Computed values

tetragonal ordered Mg$_{0.25}$Zn$_{0.75}$Te in I$\bar{4}$2m (start: r²SCAN) was studied in G0W0 from r2SCAN, where its least direct gap by G0W0 from r2SCAN equals 2.88 eV and its excess of the least direct gap over the band gap by G0W0 from r2SCAN equals 0.00 eV. In experiments on Mg0.25Zn0.75Te (alloy, F-43m), the band gap is 2.4 eV (UV-vis-NIR transmittance).

trigonal NaCaBiF6 in P3, trigonal (wavelength: 355, thickness: 2000, diameter: 80, bias: 5, gap: HSE06, bands: semilocal, hole mobility: 0.5) was studied in a photodiode's simulation (drift-diffusion from r2SCAN and HSE06, with an input set by hand) (remark: with an input set by hand; for evenly absorbed light, since the calculation absorbs none), where its photodiode bandwidth equals 0.08 GHz and its saturation current density equals 53.7 A/cm².